Simulation summary

low-pressure Mg3BN3, pressure: 8 GPa | PET-OMat-S (machine-learned potential) | volume: 11.8 Å³ per atom; vs measured: Mg3BN3 (P63/mmc) at ambient pressure: volume = 12.46 Å³/atom (diffraction)
MgBiSbF12 (P1) | rVV10 | volume: 13.7 Å³ per atom
Ta2SiC (P63/mmc) | HSE06 | volume: 13.6 Å³ per atom
RuGe2 (C2/m), -1% uniaxial strain parallel to [100] | HSE06 | volume: 15.2 Å³ per atom
Li2TiF6 (Fm-3m) | HSE06 | volume: 12.6 Å³ per atom; vs measured: Li2TiF6 (P42/mnm): volume = 10.64 Å³/atom (diffraction)
MgCdSc8Zr2 (I4/mmm), -0.8% biaxial strain in the (110) plane | HSE06 | volume: 23.7 Å³ per atom
K2SnMg2Te4 (C2/m) | HSE06 | volume: 35.1 Å³ per atom
cuprite (Cu2O), +0.75% uniaxial strain parallel to [111] | PBEsol | volume: 12.6 Å³ per atom; vs measured: unstrained Cu2O (Pn-3m): volume = 12.97 Å³/atom (diffraction)
AlCl3 (R-3), pressure: 3 GPa | rev-vdW-DF2 | volume: 19.9 Å³ per atom; vs measured: AlCl3 (C2/m) at ambient pressure: volume = 22.09 Å³/atom (diffraction)
CsSrInI6 (P312) | optB88-vdW (remark: doubtful: it relaxed to a cell whose proportions differ from the given one's by over 8%) | volume: 50.7 Å³ per atom
MoTa2VC3 (R3m) | HSE06 | volume: 11.3 Å³ per atom
ordered Sr1.5Ca0.5HgGe (P-4m2) | MS-B86bl | volume: 29.5 Å³ per atom
CoMn3Ni4 (P4/mmm), +0.8% uniaxial strain along [110] | MEAM (force field) (remark: not the ground state) | volume: 11.5 Å³ per atom
LaAlCN2O2 (P3m1) | SevenNet-l3i5 (machine-learned potential) | volume: 13.2 Å³ per atom
Pt4Ag (C2/m) | PBEsol | volume: 15.3 Å³ per atom
Ti2Cd (Fmmm) | r²SCAN | volume: 18.2 Å³ per atom; vs measured: Ti2Cd (I4/mmm): volume = 18.36 Å³/atom (diffraction)
NaLi2YSb2 (P-3m1) | SCAN | volume: 22.7 Å³ per atom
In3GaNP2As (Pm) | PET-OMAD-S (machine-learned potential) | volume: 21.8 Å³ per atom
FePt2Ni (P4/mmm), -1.5% uniaxial strain parallel to [001] | rev-vdW-DF2 | volume: 13.4 Å³ per atom
ordered Ge0.2Si0.8C (Imm2) | PBEsol | volume: 10.6 Å³ per atom
Hf2Ti2CN3 (Cmmm) | r²SCAN | volume: 10.9 Å³ per atom
TiV2Ru (F-43m), pressure: 9 GPa | PET-MAD-S 1.6 (machine-learned potential) | volume: 13.3 Å³ per atom
Al5PSb4 (R3m), at 1.5 GPa | r²SCAN | volume: 27.0 Å³ per atom
2H-SnS2, +0.8% equibiaxial strain in (10-10) | BEEF-vdW | volume: 25.9 Å³ per atom
Ti3VC2Ga2 (P3m1) | LDA | volume: 12.5 Å³ per atom
BaGa6 (P4/mmm) | optPBE-vdW | volume: 23.5 Å³ per atom
SrCuO6I (P312), +1.5% uniaxial strain along [1-100] | PBEsol | volume: 13.6 Å³ per atom
BaAlZn2Ga2 (P-3m1) | HSE06 | volume: 22.0 Å³ per atom
ordered CaSe0.25Te0.75 (Cmmm) | r²SCAN | volume: 31.0 Å³ per atom
Rh7Ga (Fm-3m), +2.4% uniaxial strain parallel to [001] | GFN1-xTB (tight binding) | volume: 13.7 Å³ per atom
ZrTe (P4/nmm) | HSE06+D3(BJ) | volume: 22.6 Å³ per atom; vs measured: ZrTe (P-6m2): volume = 23.63 Å³/atom (diffraction)
SrCa2O3 (P-3m1) | SOGGA11 | volume: 15.7 Å³ per atom